compound & space group & system & functional & volume [Å³ per atom] & measured \\
\hline
tetragonal La$_2$Rh$_2$In & P4/mbm & - & PBEsol & 22.5 & - \\
orthorhombic titanium monoboride (TiB) & Pnma & - & PBEsol & 10.4 & volume 10.67 Å³/atom (diffraction) \\
trigonal In$_3$AsSb$_2$ & P3m1 & - & BLYP+D3 & 34.7 & - \\
hexagonal MoPb$_2$ & P6$_2$22 & - & PET-MAD-S 1.6 (machine-learned potential) & 22.1 & - \\
monoclinic GeCTe$_4$ & Cc & - & PBE & 33.1 & - \\
monoclinic MoW$_2$GeSi$_5$ & Cm & - & PBEsol & 13.6 & - \\
tetragonal SrMn$_2$BiO$_6$ & I4mm & spin polarization neglected & LDA & 10.5 & - \\
trigonal ordered HfW$_{0.5}$Mo$_{1.5}$N$_3$ & P3m1 & under biaxial strain of -0.75% in the (0001) plane & PET-OMAD-S (machine-learned potential) & 10.3 & - \\